{"formula": "rocksalt lead sulphide", "xc": "DFT-r2SCAN", "computed minimum direct band gap [eV]": 0.700, "lab value": "smallest direct gap = 0.41 eV (rocksalt, 300 K, direct)"}
{"formula": "Ge2Ga2Te5", "sg": "P-3m1, No. 164", "case": "(0001) in-plane biaxial strain of -2%", "xc": "DFT (LDA)", "mean in-plane stress (negative in compression) [GPa]": -1.976}
{"formula": "Pb3Cd3S2Se4", "sg": "P4mm", "xc": "DFT-r2SCAN", "remark": "doubtful: the result may have an error that comes from the set-up or the analysis", "d_max from Pb to its first coordination shell [Å]": 3.254}
{"formula": "ordered CdS0.25Se0.75", "sg": "Cm, No. 8", "case": "+3% strain along [010], no Poisson relaxation", "xc": "RPBE", "electron band mass [m₀]": 0.08}
{"formula": "carbon dioxide", "sg": "P4_32_12, No. 96", "xc": "PBE+D3(BJ)", "volume [Å3/atom]": 7.7, "lab value": "CO2 (Pa-3): volume = 14.82 Å³/atom (150 K, diffraction)"}
{"formula": "MnLiF3", "sg": "Pccn, No. 56", "xc": "PBE+U", "net spin moment [μB per atom]": 1.00}
{"formula": "Tb2Ni12As7", "sg": "P-6", "xc": "DFT-PBE", "formation energy [eV atom⁻¹]": -0.54}
{"formula": "Ti2ZrPb3O9", "sg": "P4mm, No. 99", "xc": "DFT-PBE", "electron band mass [m₀]": 0.96}